Simulation summary

[PBEsol] Ca2Zn (#140): volume = 29.7 Å3/atom
[r2SCAN] Ge2Si (#58): volume = 18.1 Å3/atom
[r²SCAN+rVV10] Tl2BaSn2Te4 (C2/m), +1.5% uniaxial strain along [010]: volume = 36.0 Å3/atom
[rVV10] molybdenum trisulphide (#130): volume = 24.5 Å3/atom
[PBEsol] AsKTe2 (#160): volume = 31.3 Å3/atom
[LDA] Ir2AlSi (Fm-3m): volume = 13.2 Å3/atom
[PBEsol] CuAl2-type iron hemiboride, at 4 GPa: volume = 8.5 Å3/atom; vs experiment: Fe2B (I4/mcm) at ambient pressure: volume 9.24 Å³/atom (diffraction)
[HSE06] Al3Ir2PdTi3 (#189): volume = 15.1 Å3/atom
[r2SCAN] BaS4W (#141): volume = 32.4 Å3/atom
[MACE-MPA-0 (machine-learned potential)] Ag2BiCu2Sb (#115): volume = 20.9 Å3/atom
[LDA] InGa3AsBi3 (Amm2), +1% biaxial strain in the (001) plane: volume = 29.9 Å3/atom
[SOGGA] Cd4HgSSe4 (#160): volume = 27.4 Å3/atom
[PBEsol] magnesium carbodiimide (#166), -1% uniaxial strain along [0001]: volume = 10.8 Å3/atom
[HSE06] Ag4SSeTe4Ti2 (#8): volume = 29.0 Å3/atom
[MS1] tetragonal cesium strontium chloride: volume = 36.7 Å3/atom
[r2SCAN] K2SrSiO4 (I-42m): volume = 16.8 Å3/atom
[LDA] RbKAuSb (P21/m): volume = 32.1 Å3/atom
[HISS] MgCu2SiSeTe3 (Cm), +1.5% biaxial strain in the (001) plane: volume = 26.6 Å3/atom
[PBEsol] caesium peroxide (#71): volume = 25.4 Å3/atom; vs experiment: volume 26.11 Å³/atom (diffraction)
[WC] CdMgSe2 (#115): volume = 27.5 Å3/atom
[r²SCAN+SOC] CGeNbZr (#187): volume = 15.4 Å3/atom
[LDA] indium sesquioxide (#12): volume = 13.0 Å3/atom; vs experiment: In2O3 (R-3c): volume 12.61 Å³/atom (diffraction)
[PBEsol] CNi2 (#189): volume = 8.4 Å3/atom
[PBEsol] Ge3Sn (#122): volume = 25.6 Å3/atom